Computed values

## InAlGa2O6 (R3)
RPBE+D3 results
remark: doubtful: it includes the strain energy of another functional's geometry
ΔH_f: -1.9 eV per atom

## TiS2 (#164), sheet, 1 layer
PET-MAD-S 1.6 (machine-learned potential) results
remark: doubtful: it includes the strain energy of another functional's geometry
ΔH_f: -1.5 eV per atom

## VSe2 (#164)
DFT (LDA) results
remark: not the ground state; doubtful: it includes the strain energy of another functional's geometry
ΔH_f: -0.7 eV per atom

## Bi2Sb2Se3S3 (Pm)
r2SCAN+D3(BJ) results
remark: doubtful: it includes the strain energy of another functional's geometry
ΔH_f: -0.4 eV per atom

## ordered AlP0.4As0.6 (#8)
DFT-PBE results
remark: doubtful: it includes the strain energy of another functional's geometry
ΔH_f: -0.6 eV per atom

## LaLu2YO6 (#6)
DFT (LDA) results
ΔH_f: -4.0 eV per atom

## ordered YSc0.5Al0.5Ga2N4 (#12)
rev-vdW-DF2 results
remark: doubtful: it includes the strain energy of another functional's geometry
ΔH_f: -0.9 eV per atom

## ordered Cd0.2Zn0.8S (#160)
PET-OMAD-S+D3(BJ) (machine-learned potential) results
ΔH_f: -0.8 eV per atom

## K2MgH2F2 (#139)
PBE+D3(BJ) results
ΔH_f: -1.8 eV per atom

## PtPdSi2 (#31)
PET-MAD-S 1.6 (machine-learned potential) results
ΔH_f: -0.6 eV per atom

## spinel CdIn2O4 (#227)
SevenNet-l3i5 (machine-learned potential) results
ΔH_f: -1.5 eV per atom

## WC-type TaC
DFT-PBEsol results
ΔH_f: -0.3 eV per atom
observed: TaC (Fm-3m): formation enthalpy = -35 kcal/mol (298 K)

## Li4ScNbN4 (#10)
PET-OMat-S (machine-learned potential) results
ΔH_f: -1.0 eV per atom

## Sc2YAlSi4O14 (C2)
MS2 results
ΔH_f: -3.2 eV per atom

## ordered Sn0.75Ge0.25Te0.25S0.75Se, sheet
DFT-PBEsol results
ΔH_f: -0.3 eV per atom

## ScIn2AlO6 (#8)
DFT (LDA) results
ΔH_f: -2.6 eV per atom

## ordered ZnSe0.8Te0.2 (#160)
PET-OMat-S (machine-learned potential) results
ΔH_f: -0.6 eV per atom

## AuCuGe2 (P-3m1)
DFT-PBE results
ΔH_f: 0.0 eV per atom

## ordered Mg0.25Cd0.25Zn0.5O (#6)
SevenNet-l3i5 (machine-learned potential) results
ΔH_f: -1.6 eV per atom

## ordered Mg0.5Cd0.5Se0.75Te0.25 (#156)
DFT-PBE results
ΔH_f: -0.8 eV per atom

## HfTaSe4 (#10)
SevenNet-l3i5 (machine-learned potential) results
remark: doubtful: it includes the strain energy of another functional's geometry
ΔH_f: -1.0 eV per atom

## Ca3BN3 (#123)
DFT-PBE results
ΔH_f: -1.1 eV per atom

## LiCd (#227)
PET-OMAD-S (machine-learned potential) results
ΔH_f: -0.3 eV per atom

## CdZrS3 (R-3c)
DFT-PBE results
ΔH_f: -1.1 eV per atom

## CaBe2Ge2 (P4/nmm)
MS2 results
remark: doubtful: it includes the strain energy of another functional's geometry
ΔH_f: -0.3 eV per atom

## ordered Sc0.75Al0.125In0.125N (#3)
DFT-PBEsol results
ΔH_f: -1.7 eV per atom

## AlIn3Ga4O12 (P-3m1)
DFT-PBEsol results
remark: doubtful: it includes the strain energy of another functional's geometry
ΔH_f: -1.9 eV per atom

## HfO2 (#137)
MACE-MPA-0 (machine-learned potential) results
ΔH_f: -3.7 eV per atom
observed: HfO2 (phase not stated): formation enthalpy = -1140 kJ/mol (293 K)

## β-Si3N4 (P63/m)
rev-vdW-DF2 results
remark: doubtful: it includes the strain energy of another functional's geometry
ΔH_f: -1.2 eV per atom
observed: formation enthalpy = -828 kJ/mol (powder, 298.15 K, fluorine combustion calorimetry)

## ordered HfGe0.5Si1.5N4 (#6)
PET-OMAD-S (machine-learned potential) results
ΔH_f: -1.1 eV per atom

## Heusler MnNi2Sb (#225)
WC results
remark: doubtful: it includes the strain energy of another functional's geometry
ΔH_f: -0.1 eV per atom

## Au8Pb3Ge (#115)
DFT (r2SCAN) results
ΔH_f: 0.0 eV per atom